DFT results

Li2BiO2(IO3) in Pnnm by DFT (r2SCAN) => volume 14.0 Å³ per atom
Sr8Ni4O15 in P-4m2 by DFT (r2SCAN) => centre of the filled O p states -2.23 eV
MnSc2S4 in Imma by DFT (r2SCAN) => shear modulus 22 GPa, Young's modulus 60 GPa
CsPb2BSe4 in R3 by r2SCAN+rVV10 => density 5.69 g/cm³, energy above competing phases 129 meV/atom, cohesive energy 3.61 eV/atom
Ni6PdPt in Fm-3m by DFT (r2SCAN) => largest atomic moment 0.87 μB, magnetisation 0.67 T, size of the spin polarisation at Fermi level 75 %, lead of parallel spins over the best other order 62 meV per magnetic atom
Nb3Cr2In in P-1 by DFT (r2SCAN) => density 8.10 g/cm³, energy above competing phases 78 meV/atom, cohesive energy 4.76 eV/atom, states at Fermi level 0.50 per eV per atom
SmS in Fm-3m by DFT (PBEsol) (remark: 4f moments left out) => net magnetic moment 0.00 μB per atom
Al5C3N in P6_3mc by DFT (r2SCAN) => density 3.02 g/cm³, energy above competing phases 55 meV/atom, cohesive energy 5.54 eV/atom [experiment: density 3.039 g/cm³ (X-ray density, X-ray diffraction)]
BiO2 in C2/c by hybrid DFT (HSE06) => theoretical band gap 2.35 eV [experiment: band gap 2.0 eV (powder)]
Ba2ZrPoO6 in Fm-3m by DFT (r2SCAN) => bulk modulus 144 GPa
Cd2BeO3 in P-42_1m by DFT (r2SCAN) => theoretical least direct gap 1.43 eV
Ga2ZrO5 in C2/c by DFT (r2SCAN) => net magnetic moment 0.00 μB per atom
BeSnBi2 in P-3m1 by r2SCAN+rVV10 => formation energy 0.15 eV per atom
CsMnTe2 in I-4m2 by DFT (r2SCAN) => net magnetic moment 1.00 μB per atom
WO3 in P6_3cm by HSEsol => theoretical band gap 3.31 eV [experiment: WO3 (P21/c): band gap 2.7 eV (n-type)]
BiCuVO6 in P-1 by r2SCAN+rVV10 => largest atomic moment 0.66 μB, magnetisation 0.00 T, lead of parallel spins over the best other order -1 meV per magnetic atom
BaMoAgP3 in C222_1 by DFT (r2SCAN) => density 4.92 g/cm³, energy above competing phases 232 meV/atom, cohesive energy 3.95 eV/atom, states at Fermi level 0.14 per eV per atom
Ni3Fe2GeO11 in R3m by r2SCAN+U => theoretical least direct gap 0.69 eV
CoZrRuO6 in P2_1 by r2SCAN+U => formation energy -2.02 eV per atom
BiZr2O2 in I4/mmm by DFT (r2SCAN) => net magnetic moment 0.00 μB per atom
NiAu2As2 in P2_1/c by r2SCAN+rVV10 => theoretical band gap 0.00 eV
SiP2O7 in C2 by DFT (r2SCAN) => formation energy -2.46 eV per atom
Ti8MnPd3In4 in P4/mmm, (212)-oriented surface by DFT (r2SCAN) => surface energy 1.55 J/m²
beta-B2O3 in Cmc21 by DFT (r2SCAN) => change of the gap with temperature near 300 K at a fixed lattice, with r2SCAN's phonons -0.546 meV/K